Computed values

At the MACE-MPA-0 (machine-learned potential) level, Y₄Rh₃Pt in P4/mmm shows a volume per atom of 21 A^3/atom.

According to r2SCAN, Sr₂Pd₃CuBi₄ in P4̄m2 has a volume per atom of 25 A^3/atom.

At the HSE06 level, RbLiWO₄ in P31c shows a volume per atom of 19 A^3/atom.

At the PBEsol level, RuNi₄ in Immm shows a volume per atom of 11 A^3/atom.

According to PBEsol+D3(BJ), LaH₂I in R3̄m has a volume per atom of 19 A^3/atom.

According to SCAN, Lu₃O₄At in P4/mmm has a volume per atom of 17 A^3/atom.

According to BEEF-vdW, Hf₂CS MAX phase (-1% (0001) biaxial strain) has a volume per atom of 15 A^3/atom.

At the PBEsol level, MoNbAs₃ in C2/m (-0.8% (100) biaxial strain) shows a volume per atom of 18 A^3/atom.

According to BEEF-vdW, LaYIr2Zn in Pmmn (at 1.5 GPa) has a volume per atom of 21 A^3/atom.

According to MACE-MPA-0 (machine-learned potential), UNi5 in F-43m (+1% biaxial strain in the (001) plane) has a volume per atom of 13 A^3/atom.

At the PET-OMat-S+D3(BJ) (machine-learned potential) level, C₂As₂F₁₂N₂Te₄ in P2₁/c (pressurized to 2 GPa) shows a volume per atom of 17 A^3/atom.

At the r2SCAN level, Ta3Ir3Cu4 in P3m1 shows a volume per atom of 15 A^3/atom.

According to r2SCAN, Y₃Ru₂In in P4/mmm (uniaxially strained by +2% along [100]) has a volume per atom of 22 A^3/atom.

At the MACE-MPA-0 (machine-learned potential) level, Na₅CuN₂ in I4/mmm (pressurized to 6 GPa) shows a volume per atom of 20 A^3/atom.

At the MACE-MPA-0+D3(BJ) (machine-learned potential) level, LiH₂OCl in Pmma shows a volume per atom of 12 A^3/atom. Experiment gives LiH2OCl (Cmcm) a volume of 11.10 Å³/atom (diffraction).

According to PBEsol, RbKHfCl₆ in I4̄ has a volume per atom of 28 A^3/atom.

According to HSE06, Ba₂I₃Br in P3̄m1 has a volume per atom of 41 A^3/atom.

At the mBEEF level, V₂O in P3̄m1 shows a volume per atom of 10 A^3/atom.

At the r2SCAN+rVV10 level, VPt3 in P63/mmc (no spin) shows a volume per atom of 14 A^3/atom. In the lab, VPt3 (Pm-3m) shows a volume of 14.59 Å³/atom (diffraction).

At the GFN1-xTB (tight binding) level, ruthenia in C2/m (+0.5% (001) biaxial strain) shows a volume per atom of 11 A^3/atom. In experiments on unstrained RuO2 (P42/mnm), the volume is 10.45 Å³/atom (diffraction).

According to PET-OMat-S (machine-learned potential), disodium selenate in Cmcm (uniaxially strained by +1.5% along [010]) has a volume per atom of 15 A^3/atom. Experiment gives unstrained Na2SeO4 (Fddd) a volume of 13.94 Å³/atom (diffraction).

At the PBEsol level, NaP3O8 in C2/m (-1% uniaxial strain along [001]) shows a volume per atom of 11 A^3/atom.

At the HSE06+D3(BJ) level, PAt3 in R-3 (+0.75% biaxial strain in the (0001) plane) shows a volume per atom of 37 A^3/atom.

According to SevenNet-l3i5+D3(BJ) (machine-learned potential), C₄H₁₂Br₄FeP in F4̄3m (+1% (001) biaxial strain) has a volume per atom of 15 A^3/atom.